DFT results

When CaIn2O4 (calcium indium oxide) [Fd-3m, no. 227] is calculated with r2SCAN+D3(BJ)-ATM, the calculated energy band gap is 2.64 eV. Measurements on CaIn2O4 (orthorhombic, Pnma) find a band gap of 3.88 eV (powder, diffuse reflectance). When Li2ScAlO4 (lithium scandium aluminum oxide) [I-42m, no. 121] is calculated with r²SCAN, the direction-averaged hole mass mh (harmonic mean) is 2.522 m_0. We ran DFT-LDA on MgCd4Te2S3 [Cm] (remark: doubtful: it includes the strain energy of another functional's geometry) and found that its enthalpy of mixing ΔH_mix from the Imm2 end members MgCd4Te5 and MgCd4S5 is 33.98 meV atom⁻¹. We ran r2SCAN+D4 on Rb2K3AgO2Te [Pmm2] and found that its calculated energy band gap is 1.70 eV.